Cu2SiS3 (Cmc21, no. 36), under uniaxial strain of -1% in the [100] direction / DFT-PBEsol / calculated smallest direct gap: 1.417 eV; vs experiment: unstrained Cu2SiS3 (Cc): band gap 2.56 eV (powder)
Pb3SnO6 (R-3, no. 148), under uniaxial strain of +1% in the [11-20] direction / DFT-PBEsol / calculated smallest direct gap: 1.371 eV
beta-tritin tetranitride / HLE17 / calculated smallest direct gap: 0.304 eV; vs experiment: Sn3N4 (γ, spinel, Fd-3m): band gap 1.6 eV (direct, approximate)
Ga4Al2P3As3 (P-4m2, no. 115) / GW (G₀W₀@r²SCAN) / calculated smallest direct gap: 2.183 eV